Computed values

Within LDA, ordered Hf0.75Zr0.25Se0.25S0.75Te (Cm) is found to have an electronic density of states near the Fermi level (within about 0.4 eV) of 0.220 states/eV per atom. Within TPSS, SnSb2S2Te2 (R3m) is found to have a theoretical widest gap in the density of states around EF of 0.248 eV and a theoretical energy gap between occupied and unoccupied states of 0.248 eV. Within PBE, CuLiClBr (11-20) (P3m1) (7.8 Å slab) is found to have an electron affinity of 2.82 eV. Mn2CsP2 (101) (I4/mmm) (11.1 Å slab) was studied in PBE, where its total magnetic moment per atom equals 0.91 μB/atom. Within PBE0@PBE, ordered Cd0.5Zn0.5AlGaO4 (Imm2) is found to have a theoretical Eg of 4.94 eV. Al2AsN (010) (Cm) (7.1 Å slab) was studied in r2SCAN, where its surface formation energy equals 0.53 J/m². Within PBE0@PBE, a 2D sheet of ordered Hf0.5Zr0.5S2 (C2/m) (2 ML) is found to have a theoretical smallest direct gap of 2.666 eV. In experiments on undoped SrSi6N8 (Imm2), the band gap is 3.6 eV (powder, diffuse reflectance edge). Carbon replacing nitrogen (site 1 of 3) in SrSi6N8 (Imm2) (6.25% C-doped) was studied in HSE06@PBE (remark: doubtful), where its theoretical widest gap in the density of states around EF equals 1.891 eV. In the lab, the (001) surface of Cu (Fm-3m) shows a work function of 4.59 eV (fcc, single crystal, (001) face). Within PBEsol+D3(BJ), the (001) surface of Cu (Fm-3m) (7.3 Å film) is found to have a vacuum work function of 4.33 eV. Within RPBE, D019 Co3Mo (10-10) (8.8 Å slab) is found to have a total magnetic moment per atom of 0.43 μB/atom. Within EAM (force field), CsCl-type FeTi (110) (4.1 Å slab) is found to have a surface formation energy of 1.80 J/m². NbTa2C3 (10-10) (P-3m1) (10.8 Å slab) was studied in LDA, where its theoretical Eg equals 0.00 eV.